Computed values

| crystal | space group | method | remark | calculated least direct gap [eV] | measured |
|---|---|---|---|---|---|
| Ruddlesden–Popper TiSmNaO4 | No. 129 | hybrid DFT (HSE06) | 4f levels left out | 4.27 | - |
| Mo2K2O7 | No. 14 | DFT (r2SCAN) | - | 3.12 | - |
| HgBa2As2 | No. 72 | hybrid DFT (HSE06) | - | 1.06 | - |
| AlK2HF4 | No. 123 | hybrid DFT (HSE06) | - | 8.05 | - |
| HgSeO2F | No. 2 | DFT (r2SCAN) | - | 3.88 | - |
| tetragonal MoMgSr2O6 | - | hybrid DFT (HSE06) | - | 3.56 | band gap = 2.7 eV (powder, diffuse reflectance) |
| AlPS4 | No. 16 | hybrid DFT (HSE06) | - | 3.72 | - |
| NH4InBr2 | No. 216 | hybrid DFT (HSE06) | - | 4.08 | - |